r²SCAN+rVV10 shifted to the HSE06 gap run on RbAuBr2Cl (I4/mmm, No. 139) finished: refractive index n (λ = 589 nm) = 1.40
r2SCAN run on Ba2RhPtIn6 intermetallic (Immm, No. 71) finished: Vzz(Pt) = 1.63 ×10²¹ V/m², ηQ(Pt) = 0.56
r²SCAN with HSE06 band edges run on K2TeO3 (P-3, No. 147), niobium replacing tellurium (Nb_Te), defect formation energy minimized over growth conditions finished: formation energy at the VBM for charge state +2 = -0.56 eV, formation energy at the VBM for charge state +1 = -0.92 eV, formation energy at the VBM for charge state 0 = 2.90 eV, formation energy at the VBM for charge state -1 = 6.89 eV
r²SCAN+SOC run on K3GdSi2O7 (P63/mcm, No. 193) finished: MAE/V = -0.014 MJ/m³, MCA energy = -0.018 meV per magnetic atom
r²SCAN with HSE06 band edges run on monoclinic LaNbO4, lanthanum-on-niobium antisite defect (La_Nb), defect formation energy minimized over growth conditions finished: energy of defect formation with the Fermi level at the gap centre = 0.53 eV
r2SCAN run on TaMnP (P-62m) finished: θCW = -874 K
r²SCAN+SOC run on Sr3Si2As4 (C2/c, No. 15) (remark: The undoped crystal's own electrons and holes change the coefficient by 10 μV/K or more up to 10¹⁸ per cm³ at 900 K, and the second set's often at heavier doping and lower temperature too. Those values hang on the gap, and on giving electrons and holes the same relaxation time. r2SCAN usually makes a gap too narrow. HSE06 gives these bands a gap of 1.47 eV) finished: undoped Seebeck coefficient along the third-best conducting direction at 900 K = 62 uV/K
r2SCAN run on calcium scandium gallium sulfide Ca2ScGaS5 (Cmc21, No. 36) finished: polaronic hole mass = 1.5 m0
r²SCAN+SOC run on calcium chromium nitride Ca2Cr2N3 (C2/m, No. 12) finished: MAE/V = 0.10 MJ/m³, MCA energy = 0.029 meV per magnetic atom
r²SCAN+rVV10 run on Sr2In2O5(100) with a RhTe(10-10) overlayer (remark: this method failed a lab check: work of separation) finished: work of interfacial separation = 0.84 J/m^2
r2SCAN run on Ca2Ag3Zn intermetallic (Fmmm, No. 69) finished: luminous transmittance of a 10 nm thick film = 34 %
r2SCAN run on cesium bismuth fluoride Cs3BiF7 (Cm, No. 8) finished: me* (DOS) = 6.3 m0, conduction band effective density of states Nc at 300 K = 4e+20 cm^-3, splitting between the lowest CB and the next like-spin CB = 4.91 eV, mh = 14 m0, DOS effective mass m*_DOS (holes) = 13 m0, VB effective density of states at 300 K = 1.2e+21 cm^-3
r2SCAN run on cesium iron iridium oxide CsFeIrO6 (P312, No. 149), 193Ir Mössbauer spectroscopy finished: ΔEQ(Ir) = -7.02 mm/s, Vzz(Ir) = -45.5 ×10²¹ V/m², ηQ(Ir) = 0.00
r²SCAN+SOC run on Rh2MnSi (P4/mmm) finished: MAE/V = 0.52 MJ/m³, MCA energy = 0.17 meV per magnetic atom
r²SCAN+U+rVV10 run on W2OF8 (P1, No. 1) finished: absolute local spin moment on W including SOC = 0.33 Bohr magnetons
r2SCAN run on Yb3Si5 on a Ge(001) substrate finished: interfacial energy = -0.13 J/m^2
r²SCAN+rVV10 run on Cu3VS4(100) with a NbTe2(10-1) overlayer finished: dipole-induced potential shift at the interface = -0.80 eV
r2SCAN run on Ca2IrCu2 intermetallic (C2/c, No. 15) finished: Vzz(Ir) = -14.7 ×10²¹ V/m², ηQ(Ir) = 0.07
r2SCAN run on bismuth neptunium nitride BiNp2N2 (I4/mmm, No. 139) finished: calculated energy gap = 0.00 eV
r²SCAN with HSE06 band edges run on Na2LuMoO4(PO4) (Ibca, No. 73), interstitial oxygen (O_i), defect formation energy minimized over growth conditions finished: formation energy at the VBM for charge state +2 = 0.11 eV, formation energy at the VBM for charge state +1 = 0.56 eV
G₀W₀@HSE06 run on RbCuZrSe3 (Cmcm), on the r2SCAN+rVV10 structure finished: calculated minimum direct band gap = 1.33 eV [experiment: band gap 0.95 eV (diffuse reflectance)]
r²SCAN+SOC run on Mn2RuRh9 (P4/mmm) finished: Mn orbital moment for magnetization along the c axis = 0.021 Bohr magnetons, orbital contribution to the Mn magnetic moment with spins oriented along the a axis = 0.027 Bohr magnetons
r2SCAN run on Mg3P2 (Ia-3), at 600 K finished: median mean free path of heat-carrying phonons = 37 nm, median group speed of heat-conducting phonon modes = 3.5 km/s, τ_median of heat-conducting phonons = 8.7 ps
r2SCAN run on BaAuZn2Al intermetallic (I4mm, No. 107), 197Au Mössbauer spectroscopy finished: ΔEQ(Au) = -1.24 mm/s, Vzz(Au) = -11.7 ×10²¹ V/m², ηQ(Au) = 0.00
r²SCAN with HSE06 band edges run on barium platinum oxide Ba5Pt2O9 (P321, No. 150), interstitial barium (Ba_i) (remark: further charges may be stable) finished: E(2+/0) - E_VBM = 1.89 eV, E_CBM - E(2+/0) = 1.78 eV
r2SCAN run on CaHfAu2 (P4/mmm), 197Au Mössbauer spectrum finished: ΔEQ(Au) = -0.45 mm/s, Vzz(Au) = -4.27 ×10²¹ V/m², ηQ(Au) = 0.00
r²SCAN+rVV10 run on gold tin arsenide AuSn3As (C2/m, No. 12), 197Au Mössbauer spectroscopy finished: ΔEQ(Au) = -1.27 mm/s, Vzz(Au) = -11.6 ×10²¹ V/m², ηQ(Au) = 0.42
r2SCAN run on ordered Hf0.5Ti0.5MnIrAl (P-4m2, No. 115) finished: ηQ(Hf) = 0.13
r²SCAN+rVV10 shifted to the HSE06 gap run on C8H14Cl2N10 (P-1, No. 2) finished: theoretical maximum power conversion efficiency of a 0.5 μm thick solar cell from direct absorption = 3.4 %
r2SCAN run on ZrAu2Zn (Pmmn) finished: Vzz(Au) = 2.33 ×10²¹ V/m², ηQ(Au) = 0.28
r²SCAN+SOC run on Bi7O5F11 (C2, No. 5), valence-band holes (remark: The holes are so heavy that they may hop rather than move in bands, which the calculation assumes) finished: peak thermoelectric power factor per relaxation time at 900 K = 8.8 ×10¹⁰ W/(m K² s)
r2SCAN run on TiFe2Ir intermetallic (P4/mmm, No. 123) finished: Vzz(Ir) = -17.8 ×10²¹ V/m², ηQ(Ir) = 0.00, Ir NQCC (absolute value) = 351 MHz, highest NQR transition frequency for Ir = 176 MHz